Task: estimate the HSE06 result for strontium plumbate (SrPbO3) [C2/m].
Answer: computed minimum direct band gap 2.560 eV
In the lab, SrPbO3 (Pnma) shows a band gap of 1.76 eV (optical).

Task: estimate the HSE06 result for ordered Sc0.875Ga0.125N [I4/mmm].
Answer: computed minimum direct band gap 1.157 eV

Q: What does GW (G0W0 from PBEsol) give for Y2S2Se [Immm] (+6.75% shear strain between [010] and [100])?
A: The computed minimum direct band gap is 3.184 eV.

Q: What does HISS give for Sr3Ti2GeO9 [P-3m1] (on the lattice of Sr3Ti2SnO9)?
A: The computed minimum direct band gap is 4.616 eV.

Q: What does GW (G0W0 from r2SCAN) give for CsSnH [Ama2]?
A: The computed minimum direct band gap is 1.564 eV.

Q: What does HISS+SOC give for MgB2GeO6 [R-3] (+3% biaxial strain in the (11-20) plane)?
A: The computed minimum direct band gap is 7.415 eV.

Task: estimate the r²SCAN result for BaSrSc4S4Se4 [C222] (at 4 GPa).
Answer: computed minimum direct band gap 2.414 eV

Task: estimate the GGA-PBEsol result for zinc diarsenide (ZnAs2) [I4_122].
Answer: computed minimum direct band gap 0.657 eV
As measured, ZnAs2 (P21/c) has a band gap of 0.92 eV.

Task: estimate the DD-r2SCANH result for indium phosphate (InPO4) [I-4].
Answer: computed minimum direct band gap 8.320 eV

Q: What does LAK give for GaAl2N2P [Cm] (-1.2% biaxial strain in the (100) plane)?
A: The computed minimum direct band gap is 0.687 eV.

Task: estimate the QSGW result for alpha-quartz GeO2 [P3121].
Answer: computed minimum direct band gap 7.939 eV
In the lab, GeO2 (P3121) shows a band gap of 6.6 eV (hexagonal, quartz type).

Task: estimate the DD-r2SCANH result for t-zirconium dioxide (-1% biaxial strain in the (100) plane).
Answer: computed minimum direct band gap 6.260 eV
In the lab, ZrO2 (tetragonal, P42/nmc) shows a smallest direct gap of 5.87 eV (film, nanostructure, 5 nm layers in Al2O3 nanolaminate, Al2O3 absorption subtracted, optical transmission and reflection).

Q: What does r²SCAN give for PbSn4SeTe4 [I4mm] (+2% biaxial strain in the (100) plane)?
A: The computed minimum direct band gap is 0.418 eV.

Task: estimate the DD-r2SCANH result for ScAl2N3 [I-4m2] (at 10 GPa).
Answer: computed minimum direct band gap 4.183 eV

Task: estimate the HSE06 result for CdSc4P4S [R3m].
Answer: computed minimum direct band gap 2.268 eV

Task: estimate the HSE06 result for calcium pyrovanadate (Ca2V2O7) [P-1] (-1% biaxial strain in the (001) plane).
Answer: computed minimum direct band gap 4.634 eV
When unstrained Ca2V2O7 (P-1) is measured, the band gap is 2.67 eV (powder, UV-visible absorption edge).

Task: estimate the DD-r2SCANH+SOC result for BaYCuSe3 [Cmcm].
Answer: computed minimum direct band gap 2.326 eV

Task: estimate the TASK result for Mg2ZnO3 [Pmmm].
Answer: computed minimum direct band gap 4.479 eV

Q: What does r2SCANh give for ordered Cd0.5Mg0.5S [Pmn2_1] (-1.2% uniaxial strain along [001])?
A: The computed minimum direct band gap is 3.129 eV.

Q: What does N12 give for CuAgGeS2Te [Cm] (+3% biaxial strain in the (010) plane, other dimensions held)?
A: The computed minimum direct band gap is 0.289 eV.

Task: estimate the HSE06 result for Hg2Zn4S3Se3 [P3m1] (-2% uniaxial strain along [0001]).
Answer: computed minimum direct band gap 1.563 eV, strain energy 2.755 meV/atom and applied uniaxial stress (σ > 0 for tension) -1.855 GPa

Task: estimate the HSE06 result for SnCd4Se5 [I-4] (+1% biaxial strain in the (001) plane).
Answer: computed minimum direct band gap 2.115 eV

Task: estimate the GW (G0W0 from HSE06) result for gallium nitride (GaN) [P4_2/mnm] (at 8 GPa).
Answer: computed minimum direct band gap 3.885 eV
Measurements on GaN (P63mc) at ambient pressure find a band gap of 3.34 eV.

Task: estimate the HISS result for AuGaSiSe4 [I-4].
Answer: computed minimum direct band gap 2.527 eV